DFT results

Formula	Symmetry	Case	measured	Theory	Remark	Result
montroydite (mercury(II) oxide)	-	-	a = 6.613, b = 5.521, c = 3.522 Å (diffraction, on the paper's own axes)	r²SCAN+D3(BJ)	-	unit cell dimension b 5.531 Å; c-axis lattice parameter 3.540 Å
CaCu2O3	Pmmn, orthorhombic	-	b = 4.077, c = 3.46 Å (orthorhombic buckled two-leg ladder, 10 K, neutron powder diffraction, on the paper's own axes)	r2SCAN	doubtful	unit cell dimension b 10.21 Å
silver tricyanomethanide	Ima2, orthorhombic	Ge incorporated on the N sublattice (Ge_N) (site 1 of 2), 1 in 12	-	r²SCAN+D3(BJ)	doubtful	unit cell dimension b 9.837 Å
TlZnCl3	Cc	-	-	HSE06	doubtful: two programs disagree under PBEsol	unit cell dimension b 10.77 Å
Cu3Nb2O8	P-1	Sc substituting for Cu (site 2 of 2), 16.7% Sc	-	r2SCAN	not the ground state; doubtful: two programs disagree under PBEsol	unit cell dimension b 5.521 Å; c-axis lattice parameter 6.004 Å; average distance from the dopant site to its 4 nearest neighbors 2.053 Å; per-atom volume change ΔV/V0 0.715 %
SbVO4	Pbcn, orthorhombic	-	-	HSE06	doubtful: two programs disagree under PBEsol	unit cell dimension b 12.34 Å
AgNCO	P21/m, monoclinic	-	a = 5.474, b = 6.378, c = 3.417 Å (neutron powder diffraction, on the paper's own axes)	r²SCAN+D3(BJ)	-	unit cell dimension b 5.825 Å; c-axis lattice parameter 5.767 Å
AsOF	P21/c	-	-	r²SCAN+D3(BJ)	-	unit cell dimension b 4.536 Å; angle β between the conventional lattice vectors a and c 112.0 °
H6AlO4I	C2/c, monoclinic	Ga incorporated on the Al sublattice (Ga_Al), 1 in 4	-	r2SCAN	doubtful	unit cell dimension b 13.87 Å
LaYRh2Ge4	C2/m, monoclinic	Pb incorporated on the Ge sublattice (Pb_Ge) (site 2 of 3), 1 in 16	-	r2SCAN	-	unit cell dimension b 8.984 Å; c-axis lattice parameter 4.385 Å; average distance from the dopant site to its 3 nearest neighbors 2.698 Å; per-atom volume change ΔV/V0 1.919 %
Sr2AgAuO4	C2/m, monoclinic	Na incorporated on the Sr sublattice (Na_Sr), 1 in 6	-	r2SCAN	doubtful	unit cell dimension b 9.359 Å
PtSeTe	C2/m	In substituting for Pt (next to 6 Se), 25% In	-	r²SCAN+D3(BJ)	-	unit cell dimension b 3.948 Å; c-axis lattice parameter 12.60 Å; average distance from the dopant site to its 6 nearest neighbors 2.728 Å; per-atom volume change ΔV/V0 3.360 %